DFT results

Q: What does vdW-DF-cx give for V2CAs (space group P6_3/mmc)?
A: The formation energy per atom is -0.6 eV atom⁻¹.

Q: What does r²SCANh give for NaCeP2Se6 (space group P2_1/c)?
A: The formation energy per atom is -1.0 eV atom⁻¹.

Q: What does r²SCAN+D4 give for cotunnite-type PbBr2 (space group Pnma)?
A: The formation energy per atom is -1.1 eV atom⁻¹.
In experiments on it, the formation enthalpy is -278.7 kJ/mol (standard enthalpy quoted from a thermochemical table).

Q: What does BLYP give for CsCl-type CsI (space group Pm-3m)?
A: The formation energy per atom is -1.6 eV atom⁻¹.
Experiment gives it a formation enthalpy of -337 kJ/mol, or -1.75 eV/atom (298 K).

Q: What does PBE give for cubic Laves phase GdPt2?
A: The formation energy per atom is -1.1 eV atom⁻¹.
Experiment gives it a formation enthalpy of -299.9 kJ/mol, or -1.036 eV/atom (powder, direct synthesis calorimetry).

Task: estimate the HSE06 result for delafossite AgInO2 (space group R-3m).
Answer: formation energy per atom -1.1 eV atom⁻¹

Task: estimate the r²SCAN+rVV10 result for spinel-type K2Zn(CN)4.
Answer: formation energy per atom -0.2 eV atom⁻¹
In experiments on K2Zn(CN)4 (Fd-3m), the formation enthalpy is -100 kJ/mol, or -0.09422 eV/atom (298 K).

Q: What does RPA give for B2 TiFe (structure relaxed at the r²SCAN level) (remark: from hcp Ti)?
A: The formation energy per atom is -0.4 eV atom⁻¹.
In the lab, it shows a formation enthalpy of -45 kJ/mol (at 298 K, by solution calorimetry).

Q: What does r2SCAN give for K3CdB5O10 (space group P21/c)?
A: The formation energy per atom is -2.4 eV atom⁻¹.

Q: What does HSE06+D3 give for LaSbS2Br2 (space group P2_1/c)?
A: The formation energy per atom is -1.5 eV atom⁻¹.

Task: estimate the RPBE result for Ce15B8N25 (space group R-3c).
Answer: formation energy per atom -1.2 eV atom⁻¹

Task: estimate the MS2 result for orthorhombic GeS2 (remark: it relaxed far from the starting structure).
Answer: formation energy per atom -0.4 eV atom⁻¹
When GeS2 (P21/c) is measured, the formation enthalpy is -125 kJ/mol (at 298 K, by fluorine bomb calorimetry).

Task: estimate the r2SCAN result for perovskite BaZrS3 (space group Pnma).
Answer: formation energy per atom -2.1 eV atom⁻¹

Q: What does BLYP give for scheelite-type KIO4?
A: The formation energy per atom is -0.6 eV atom⁻¹.
Measurements on KIO4 (I41/a) find a formation enthalpy of -467.2 kJ/mol (298 K).

Q: What does r²SCAN+rVV10 give for TlAgSe2 (space group P-31m)?
A: The formation energy per atom is 0.1 eV atom⁻¹.

Task: estimate the HSE06+D3 result for Nb5Si3 (space group I4/mcm).
Answer: formation energy per atom -0.9 eV atom⁻¹
Measurements on Nb5Si3 (I4/mcm) find a formation enthalpy of -116 kcal/mol, or -0.6288 eV/atom (298 K).